DFT results

We ran DFT-PBEsol on Ba2Mn3As2O2 (space group I4/mmm) (remark: not the ground state) and found that its spin polarization near E_F is -30.65 % and its maximum spin magnetic moment on a single atom is 2.979 Bohr magnetons.
We ran DFT-PBE on Mn3AlSi (space group #221) (at p = 10 GPa) and found that its spin polarization near E_F is -24.61 % and its maximum spin magnetic moment on a single atom is 2.418 Bohr magnetons.
When AuBe5-type HfNi5 (-1.5% strain applied along the [110] axis) is calculated with DFT-PBE (remark: doubtful), the spin polarization near E_F is -14.92 % and the maximum spin magnetic moment on a single atom is 0.184 Bohr magnetons.
When Ce2Al2GeSi (space group #44) (+1% strain applied along the [001] axis) is calculated with DFT-PBE, the spin polarization near E_F is 78.75 %, the maximum spin magnetic moment on a single atom is 0.718 Bohr magnetons, the strain energy is 0.810 meV atom⁻¹ and the uniaxial stress (+ tensile, − compressive) is 1.200 GPa.
We ran DFT (LDA) on KCuVN2 (space group P-4m2) (-1% biaxial strain in the (001) plane) (remark: doubtful) and found that its spin polarization near E_F is -4.92 % and its maximum spin magnetic moment on a single atom is 0.137 Bohr magnetons.
We ran DFT-r2SCAN on VSn2S6 (space group #164) (at p = 2 GPa) and found that its spin polarization near E_F is 89.81 % and its maximum spin magnetic moment on a single atom is 1.394 Bohr magnetons.
When La2RuAlO6 (space group #225) is calculated with DFT-PBEsol (remark: doubtful), the spin polarization near E_F is -26.16 % and the maximum spin magnetic moment on a single atom is 0.440 Bohr magnetons.
We ran DFT-PBE on BaCoSO (space group #63) (-1% biaxial strain parallel to (100)) (remark: doubtful) and found that its spin polarization near E_F is -90.37 %.
We ran DFT-PBEsol on Sr3Mn2O5Br2 (space group #139) (remark: doubtful) and found that its spin polarization near E_F is 56.06 %.
When Ca2Ni3O5 (space group Immm) is calculated with DFT-PBE, the spin polarization near E_F is -9.90 % and the maximum spin magnetic moment on a single atom is 1.222 Bohr magnetons.
We ran rVV10 on NiO (space group Fm-3m) (remark: not the ground state) and found that its spin polarization near E_F is -4.29 % and its maximum spin magnetic moment on a single atom is 1.490 Bohr magnetons. In experiments on it, the ordered moment is 1.9 μB (rhombohedrally distorted rocksalt, antiferromagnetic, for Ni, 7.7 K, neutron powder diffraction).
We ran MS2 on CoIrGeSi (space group #25) (remark: doubtful) and found that its spin polarization near E_F is -25.15 %.
We ran DFT-PBE on ScCr5Sn2C2 (space group #139) and found that its spin polarization near E_F is -62.66 % and its maximum spin magnetic moment on a single atom is 1.917 Bohr magnetons.
We ran DFT-PBE on LaAgV2O6 (space group #123) (remark: doubtful) and found that its spin polarization near E_F is 59.35 %.
When Hf2Ru2VN5 (space group #139) (with the lattice vectors of Hf2Ti2VN5) is calculated with PW91, the spin polarization near E_F is 34.48 % and the maximum spin magnetic moment on a single atom is 0.920 Bohr magnetons.
When H2CoO2 (space group #164) (-1% biaxial strain parallel to (0001)) is calculated with r2SCAN+rVV10, the spin polarization near E_F is -100 %, the maximum spin magnetic moment on a single atom is 2.704 Bohr magnetons, the strain energy is 0.739 meV atom⁻¹ and the ⟨σ_∥⟩ (tension positive) is -1.761 GPa.
We ran DFT-PBEsol on SrYCoO4 (space group #63) (Amm2 ordering, 78% unlike pairs) (remark: doubtful) and found that its spin polarization near E_F is -52.38 % and its maximum spin magnetic moment on a single atom is 0.761 Bohr magnetons.
We ran LAK on Ba2CeMoS6 (space group #123) (remark: doubtful) and found that its spin polarization near E_F is 99.48 % and its maximum spin magnetic moment on a single atom is 1.650 Bohr magnetons.
We ran DFT-PBEsol on Fe2CoPt5 (space group P4/mmm) and found that its spin polarization near E_F is -22.98 % and its maximum spin magnetic moment on a single atom is 3.164 Bohr magnetons.